Calculated properties

With r²SCAN+U, we obtain for Sr3CoPtO6 [C2/c] a calculated band gap of 2.82 eV.
With r²SCAN, we obtain for K3BiO4 [P-1] a calculated band gap of 1.84 eV.
With r²SCAN+U, we obtain for aeschynite-type YCrWO6 a calculated band gap of 2.44 eV.
With r²SCAN+U, we obtain for Mg2MnO4 [Cmmm] a calculated band gap of 2.99 eV.
Calculations on Hf3SiO8 [I-42m] with r²SCAN yield a calculated band gap of 5.15 eV.
With r²SCAN, we obtain for ZnTe6O13 [R-3] a calculated band gap of 3.50 eV.
With r²SCAN+U, we obtain for SmCrO3 [Pnma] (remark: 4f levels left out) a calculated band gap of 2.96 eV.
With r²SCAN+rVV10, we obtain for Cu2MgGeTe4 [I-42m] a calculated band gap of 0.36 eV.
Calculations on CuAlCr4Se8 [F-43m] with r²SCAN yield a calculated band gap of 0.66 eV.
With r²SCAN, we obtain for CaTaO2N [Pmc21] a calculated band gap of 2.01 eV. Experimentally, CaTaO2N (perovskite, Pnma) has an optical gap of 2.4 eV (powder, 298 K, diffuse reflectance onset).
With r²SCAN, we obtain for CuFeCr4S8 [F-43m] a calculated band gap of 0.28 eV.
Calculations on Hf5Al2C3 [R-3m] with r²SCAN yield a calculated band gap of 0.00 eV.
Calculations on YbAgS2 [I41/amd] with r²SCAN yield a calculated band gap of 0.00 eV.
With r²SCAN+rVV10, we obtain for BaAl2Te2Se2 [Cccm] a calculated band gap of 2.46 eV.
Calculations on SrGeS2 [Pm] with r²SCAN yield a calculated band gap of 1.09 eV.
Calculations on SrLaFeO4 [I4mm] with r²SCAN+U yield a calculated band gap of 2.62 eV.
Calculations on Tl3Co(NO2)6 [Fm-3] with r²SCAN+U yield a calculated band gap of 1.88 eV.
With r²SCAN, we obtain for sulfospurrite (Ca5Si2O8(SO4)) a calculated band gap of 5.12 eV.
With r²SCAN+U, we obtain for ZnFeF4 [Cmmm] a calculated band gap of 2.17 eV.
With r²SCAN+U, we obtain for CoP2O6 [C2/c] a calculated band gap of 3.68 eV.
With r²SCAN, we obtain for Mg2ZrO4 [C2/m] a calculated band gap of 4.48 eV.
With r²SCAN+rVV10, we obtain for AsO2 [Pnma] a calculated band gap of 4.49 eV.
With r²SCAN, we obtain for NaGe3P3 [Pmc21] a calculated band gap of 1.39 eV. Measurements on it find an optical gap of 2.06 eV (at an unstated temperature, by diffuse reflectance).
With r²SCAN, we obtain for La2ZnO4 [Pnma] a calculated band gap of 3.29 eV.